Benchmark for Cr3PdN (Pm-3m)

### Lattice constant a
| source | value | notes |
|---|---|---|
| DFT (r2SCAN) | 3.806 Å | calculated |
| experiment | 3.889 Å | experimental column of Table 9.1 |